{"formula": "beta-Sn3N4(0001) surface", "case": "slab thickness = 8.7 Å", "xc": "LDA", "electron work function [eV]": 6.03}
{"formula": "TlGaSeTe", "sg": "R3m", "case": "sheet, 1 layer", "xc": "r2SCAN+D3(BJ)", "energy of cleavage [J/m2]": 0.31}
{"formula": "Cu2Sb-type MnAlGe(001) surface", "sg": "P4/nmm", "case": "slab thickness = 5.8 Å", "xc": "PW91", "net magnetic moment μ [μ_B/atom]": 0.77}
{"formula": "PdNiGe(100) surface", "sg": "P4/nmm", "case": "slab thickness = 5.5 Å", "xc": "RPBE", "electron work function [eV]": 4.25}
{"formula": "WSeTe", "sg": "P63mc", "case": "freestanding sheet, number of layers: 2", "xc": "LDA", "remark": "doubtful", "hole effective mass (harmonic mean over directions) [m_0]": 0.545}
{"formula": "GaAlP2", "sg": "P-4m2", "case": "substitutional Si on the Ga site, 1 of 8 replaced", "xc": "r2SCAN+D3(BJ)-ATM", "remark": "doubtful", "substitutional energy [eV]": 1.64}
{"formula": "Cd3Hg3S3TeSe2", "sg": "P31m", "case": "(10-10) surface, 19.3 Å film", "xc": "PBE", "remark": "doubtful: it includes the strain energy of another functional's geometry", "surface energy σ [J/m2]": 0.16}
{"formula": "W3Te2S4", "case": "freestanding sheet", "xc": "r2SCAN", "IP [eV]": 5.25}
{"formula": "Pb2SnSSe2(11-20) surface", "sg": "P3m1", "case": "slab thickness = 4.3 Å", "xc": "PBE", "IP [eV]": 4.68}
{"formula": "BiSbSeTe2", "sg": "C2/m", "xc": "rSCAN", "remark": "doubtful: it includes the strain energy of another functional's geometry", "formation energy from the elements [eV per atom]": -0.25}
{"formula": "Sn2CdSeTe2(010) surface", "sg": "P21/m", "case": "slab thickness = 8.8 Å", "xc": "LDA", "electron affinity [eV]": 4.39}
{"formula": "ZrGeTe4(110) surface", "sg": "Cmc21", "case": "slab thickness = 3.8 Å", "xc": "HSE06@PBE", "electron affinity [eV]": 3.41}
{"formula": "Hf3ZrO8", "sg": "P2/m", "case": "neutral Hf vacancy (site 2 of 2), 24-atom cell", "xc": "PBE", "remark": "doubtful: the cell, or its vacuum, may be too small for this result", "mean outward displacement of first-shell atoms from the defect site [angstrom]": 0.206, "displacement d_max of the most displaced host atom [angstrom]": 0.494}
{"formula": "HfTaN2", "sg": "Amm2", "case": "neutral Hf vacancy (site 1 of 2), 36 atoms per supercell", "xc": "r2SCAN", "average DOS within approximately ±0.4 eV of the Fermi level [states/eV per atom]": 0.303}
{"formula": "HfZrS3Se", "sg": "Cm", "xc": "PBE+D3(BJ)", "average layer-to-layer distance [angstrom]": 5.837}
{"formula": "trigonal Cs3Sb2Br9", "sg": "P-3m1", "xc": "r2SCAN", "computed width of the largest electronic gap close to E_F [eV]": 2.141, "computed highest occupied to lowest unoccupied eigenvalue gap [eV]": 2.141, "lab value": "optical gap 2.31 eV (layered vacancy-ordered perovskite, powder, UV-vis reflectance)"}
{"formula": "SnS2", "case": "As substituting for S in a sheet, 1 in 24", "xc": "PBE", "cell length a [angstrom]": 3.696, "thickness excluding van der Waals radii [angstrom]": 3.248, "mean distance between the dopant and its 3 nearest neighbours [angstrom]": 2.745, "areal strain based on area per atom [%]": 0.102}
{"formula": "monoclinic Ag2CO3", "xc": "PBEsol", "mean bond length at the Ag site for 3-fold coordination [angstrom]": 2.263}
{"formula": "w-BN(11-20) surface", "case": "slab thickness = 5.1 Å", "xc": "HSE06@PBE", "computed electronic band gap [eV]": 5.43, "lab value": "bulk BN (phase not stated): band gap 5.9 eV (298 K)"}
{"formula": "TaMoSe4", "sg": "P-6m2", "case": "Cl substituting for Se (next to 3 Ta), 1 in 16", "xc": "vdW-DF-C09", "average DOS within approximately ±0.4 eV of the Fermi level [states/eV per atom]": 0.264}
{"formula": "Cu3TaSe3S", "sg": "R3m", "xc": "r2SCAN", "average ε_∞": 6.408, "mean long-wavelength refractive index": 2.531}
{"formula": "TlTiAsSe5", "sg": "P-1", "xc": "AM05", "electron effective mass m* [m_0]": 0.71}
{"formula": "WC-type NbN(11-20) surface", "case": "slab thickness = 8.8 Å", "xc": "PBEsol", "electron work function [eV]": 4.14, "lab value": "NbN (phase not stated): work function 3.92 eV"}
{"formula": "Cd2SeTe", "sg": "R3m", "case": "Hg substituting for Cd (next to 1 Se and 3 Te), 1 in 14", "xc": "HSE06@PBE", "computed width of the largest electronic gap close to E_F [eV]": 0.759, "computed highest occupied to lowest unoccupied eigenvalue gap [eV]": 0.759}
{"formula": "InSe(010) surface", "sg": "Pnnm", "case": "slab thickness = 16.7 Å", "xc": "SCAN", "remark": "doubtful: it includes the strain energy of another functional's geometry", "surface energy σ [J/m2]": 0.79}
{"formula": "silver subfluoride (Ag2F)", "sg": "P-3m1", "case": "(11-20) surface plane, slab thickness = 5.9 Å", "xc": "PBE", "electron work function [eV]": 4.62}
{"formula": "SnPb2CGe2", "sg": "P3m1", "case": "neutral Ge vacancy (next to 4 Pb), 24 atoms per supercell", "xc": "PBE", "mean outward displacement of first-shell atoms from the defect site [angstrom]": -0.390, "displacement d_max of the most displaced host atom [angstrom]": 0.462}
{"formula": "Ge3N4", "sg": "I-43d", "case": "substitutional C on the N site, 3.12% C-doped", "xc": "r2SCAN+D3(BJ)", "computed width of the largest electronic gap close to E_F [eV]": 1.763, "computed highest occupied to lowest unoccupied eigenvalue gap [eV]": 1.763}
{"formula": "WNb(010) surface", "sg": "Cmmm", "case": "slab thickness = 4.6 Å", "xc": "r2SCAN", "average DOS within approximately ±0.2 eV of the Fermi level [states/eV per atom]": 1.186}
{"formula": "CSi2N4(010) surface", "sg": "P21/m", "case": "slab thickness = 4.1 Å", "xc": "SevenNet-0+D3(BJ) (machine-learned potential)", "surface energy σ [J/m2]": 2.03}
{"formula": "InBP2", "sg": "R3m", "xc": "WC", "atomic volume [Å³ per atom]": 18.2}
{"formula": "Zn5Se2Te3", "sg": "R3m", "xc": "PET-MAD-S 1.6+D3(BJ) (machine-learned potential)", "atomic volume [Å³ per atom]": 25.7}